{"compound": "HfTiPd2W2", "space_group": "Imm2", "method": "r²SCAN", "volume [Å³/atom]": 17.0}
{"compound": "Rh3YP", "space_group": "I4mm", "method": "r²SCAN", "volume [Å³/atom]": 16.3}
{"compound": "HfTiZnIn", "space_group": "P4mm", "system": "-1.2% biaxial strain in the (001) plane", "method": "HSE06", "volume [Å³/atom]": 18.4}
{"compound": "AgHg2BSe4", "space_group": "I-4", "system": "+1.6% biaxial strain in the (001) plane", "method": "MACE-MPA-0 (machine-learned potential)", "volume [Å³/atom]": 25.3}
{"compound": "ThCr2Si2-type Co2SrSi2", "space_group": "I4/mmm", "system": "(001) plane strained biaxially by -1%", "method": "SOGGA", "volume [Å³/atom]": 15.6}
{"compound": "VSi2", "space_group": "Fddd", "system": "(100) plane strained biaxially by -1%", "method": "PBEsol", "volume [Å³/atom]": 12.2, "measured": "unstrained VSi2 (P6422): volume 12.82 Å³/atom (diffraction)"}
{"compound": "AuLi2H5", "space_group": "I4mm", "method": "MS2", "volume [Å³/atom]": 9.5}
{"compound": "InRb2CsBr3Cl", "space_group": "Pm", "system": "(001) plane strained biaxially by +0.8%", "method": "r²SCAN", "volume [Å³/atom]": 41.2}
{"compound": "NiCo2W", "space_group": "I4/mmm", "method": "LDA", "volume [Å³/atom]": 11.0}
{"compound": "AgPdY2", "space_group": "P4/mmm", "system": "(110) plane strained biaxially by +2%", "method": "r2SCAN+SOC", "volume [Å³/atom]": 23.1}
{"compound": "CuPdMgSi", "space_group": "F-43m", "method": "GAM", "volume [Å³/atom]": 13.6}
{"compound": "ZnMn3C", "space_group": "Pm-3m", "system": "(110) plane strained biaxially by +1.2%", "method": "r²SCAN", "volume [Å³/atom]": 12.7}